Calculated properties

At the HSE06 hybrid DFT level, Sc2NiCu2 (space group I4/mmm) shows a volume of 15 Å³/atom.
At the rev-vdW-DF2 level, IrAlCl6 (space group C2/m) shows a volume of 22 Å³/atom.
At the r2SCAN+D3(BJ) level, carbon tetrafluoride phase II (under 1.5 GPa) (remark: doubtful: two programs disagree under rVV10) shows a volume of 11 Å³/atom. Measurements on CF4 (C2/c) at ambient pressure find a volume of 13.28 Å³/atom (diffraction).
At the SCAN+rVV10 level, Mg2Zr2PdAuIn2 (space group P-4m2) shows a volume of 19 Å³/atom.